DFT results

CaInNH2 in P-6m2 by PBE+D3(BJ) → volume 19.4 Å³/atom
NbZrN2 in P-6m2 by LDA → volume 10.9 Å³/atom
SnPbSSe in R3m by LDA → volume 25.0 Å³/atom
Ir2Pt2GeSi3 in Pm, +1% biaxial strain in the (001) plane by r²SCAN → volume 15.2 Å³/atom
MgZnO2 in C2/m by PBEsol+U → volume 9.2 Å³/atom
PdNiGe in P63/mmc by LDA → volume 13.0 Å³/atom
Si5Ge2Sn3 in R3m, under 3 GPa pressure by GFN1-xTB (tight binding) → volume 24.4 Å³/atom
cobaltous iodide in P-3m1, under 2 GPa pressure by LDA → volume 24.1 Å³/atom
zincblende mercury(II) selenide in F-43m by r²SCAN → volume 29.6 Å³/atom; vs expt.: volume = 28.07 Å³/atom (diffraction)
Cd3ZnS4 in P-43m, (001) biaxial strain, ε = -1% by PET-OMat-S (machine-learned potential) → volume 24.4 Å³/atom
wurtzite AlAs in P63mc, -2.4% uniaxial strain along [11-20] by PET-MAD-S 1.6 (machine-learned potential) → volume 22.6 Å³/atom; vs expt.: unstrained AlAs (F-43m): volume = 22.67 Å³/atom (diffraction)
LiMnO2 in Fddd, -0.75% biaxial strain in the (001) plane by GGA-PBEsol → volume 9.0 Å³/atom; vs expt.: unstrained LiMnO2 (Pmmn): volume = 9.23 Å³/atom (diffraction)
TaIrSi in Pnma by PET-OMAD-S (machine-learned potential) → volume 14.5 Å³/atom; vs expt.: volume = 14.64 Å³/atom (diffraction)
SnSiGe2 in P-4m2 by vdW-DF-cx → volume 25.6 Å³/atom
CdHgSe2 in R3m by Stillinger-Weber (force field) → volume 27.9 Å³/atom
NaLiB2F8 in Amm2, -0.5% biaxial strain in the (010) plane by PET-MAD-S 1.6 (machine-learned potential) → volume 10.9 Å³/atom